1. orthorhombic ordered Sn₀.₂₅Si₀.₇₅ (#59), -1.5% uniaxial strain along [010]: WC calculated E_gap 0.22 eV
2. tetragonal AgCuTi₄ (#123), on the lattice of Ti4AuAg: GGA-PBEsol phonon-limited basal-plane resistivity at 300 K 45.49 uOhm cm, phonon-limited electrical resistivity ρc at 300 K 42.23 uOhm cm, electron-phonon coupling constant λ 0.358, electron mean free path (EMFP) at 300 K 4.562 nm
3. PbZnSSe (P63mc), at 2 GPa: r2SCAN-L calculated E_gap 0.73 eV
4. monoclinic Zn₂PbRbCsS₄ (#8): GGA-PBEsol volume 26.1 Å³ per atom
5. hexagonal TeAsBr (#186): HSE06+D3 calculated minimum direct energy gap 1.649 eV
6. monoclinic SbGa₃Se₄S₂ (#8): vdW-DF-C09 (remark: doubtful: it includes the strain energy of another functional's geometry) ΔHf -0.50 eV atom⁻¹
7. trigonal TeP₂O₆F₂ (#147), -1% biaxial strain in the (0001) plane: r2SCAN+D3(BJ) (remark: without LO-TO splitting) highest-frequency Γ mode without LO–TO splitting 1071 cm⁻¹
8. tetragonal ordered Ba₀.₅Ca₀.₅Mg (#123): HSE minimum optical phonon frequency ω_min at the Γ point (imaginary modes negative) 14.29 cm⁻¹
9. tetragonal NiCu₅Pt₂ (#139): r²SCAN electronic density of states near the Fermi level (within about 0.4 eV) 0.792 states/eV per atom, max. Γ phonon freq. (computed cell) 255.9 cm⁻¹, energy relative to the composition-weighted average of PtNi₃ and PtCu₃ in their Pm3̄m forms 33.89 meV per atom
10. monoclinic SrGeAs₂O₈ (#12): r²SCAN calculated E_gap 3.74 eV
11. rhombohedral Zr₃S₅Se (#146): rVV10 (remark: without LO-TO splitting) highest-frequency Γ mode without LO–TO splitting 305 cm⁻¹
12. L12 Ni₃Mn (#221), +2% uniaxial strain along [110]: HSE12s (remark: doubtful: the cell isn't fully relaxed) electronic density of states near the Fermi level (within about 0.2 eV) 0.248 states/eV per atom, degree of spin polarisation around EF 10.06 %, maximum atom-resolved spin moment 4.327 Bohr magnetons, strain energy per atom -181.6 meV per atom, uniaxial stress σ (positive in tension) -4.732 GPa; vs measured: unstrained Ni3Mn (Pm-3m): ordered moment 3.5 μB (for Mn, neutron diffraction)
13. hexagonal Ta₂Pb₄O₉ (#176): r²SCAN volume 16.2 Å³ per atom
14. rhombohedral Al₃In₂P₄Sb (#160), +2% biaxial strain in the (11-20) plane: mBEEF calculated E_gap 0.74 eV
15. trigonal ScCsS₂ (#164): r²SCAN minimum optical phonon frequency ω_min at the Γ point (imaginary modes negative) 58.48 cm⁻¹, average κL at 300 K 4.387 W/mK, lattice thermal conductivity perpendicular to the c axis at 300 K 5.135 W/mK, lattice contribution to the c-axis thermal conductivity at 300 K 2.891 W/mK, direction-averaged lattice contribution to the thermal conductivity at 300 K with every element isotopically pure 4.396 W/mK
16. orthorhombic PdPtZr₂ (#65): TM (remark: doubtful: it includes the strain energy of another functional's geometry) ΔHf -0.71 eV atom⁻¹
17. rhombohedral CdLiTeI (#160): DFT-LDA minimum optical phonon frequency ω_min at the Γ point (imaginary modes negative) 21.80 cm⁻¹
18. cubic IrPbNaH₆ (#216): TASK conduction-band effective mass 0.51 mₑ
19. orthorhombic Au₂B (#58): r2SCAN-L electronic density of states near the Fermi level (within about 0.4 eV) 0.312 states/eV per atom
20. monoclinic FeCaOTe (#11): PBEsol+SOC net spin moment 0.00 μB/atom
21. tetragonal SiS2 (I-42d), +1.6% biaxial strain in the (110) plane, other dimensions held: PET-OMAD-S+D3(BJ) (machine-learned potential) strain energy per atom 2.826 meV per atom, ⟨σ∥⟩ (tension positive) 1.340 GPa
22. IrSnTe4 (C2/m), +3% uniaxial strain along [001]: HSE electronic density of states near the Fermi level (within about 0.2 eV) 0.348 states/eV per atom, strain energy per atom 7.516 meV per atom, uniaxial stress σ (positive in tension) 2.889 GPa
23. orthorhombic MnMg₄Se₂Te₃ (#44): HSE (remark: not the ground state) conduction-band effective mass 0.18 mₑ
24. trigonal ordered Sc₀.₂₅Al₀.₇₅N (#156), -0.5% biaxial strain in the (0001) plane: GGA-PBEsol volume 11.3 Å³ per atom
25. trigonal SnZrSSe₃ (#156): RS-DDH calculated minimum direct energy gap 1.735 eV
26. trigonal ZnBeTe₂ (#156): optPBE-vdW hole effective mass (harmonic mean over directions) 0.302 mₑ, Hill-averaged shear modulus GH 27.57 GPa, polycrystalline Young's modulus (Hill) 69.36 GPa, elastic constant C11 85.29 GPa, elastic constant C12 31.78 GPa
27. triclinic AlLuBr₅Cl (#1): DFT-LDA conduction-band effective mass 0.62 mₑ
28. triclinic Nb₂O₂IBr₃ (#1): r2SCAN+D3(BJ)-ATM (remark: doubtful) hole effective mass (harmonic mean over directions) 5.131 mₑ
29. orthorhombic Cu₄TiAgPt₄ (#47), -3% biaxial strain in the (100) plane: GGA-PBEsol volume 13.5 Å³ per atom
30. AlB2-type Zn₂Sc, -1% biaxial strain in the (0001) plane: OFR2 volume 16.6 Å³ per atom
31. tetragonal ScSr₂O₃Cl (#129), -1.5% uniaxial strain along [110]: GGA-PBEsol (remark: without LO-TO splitting) highest-frequency Γ mode without LO–TO splitting 646 cm⁻¹
32. high-temperature barium metasilicate: HSE calculated minimum direct energy gap 6.501 eV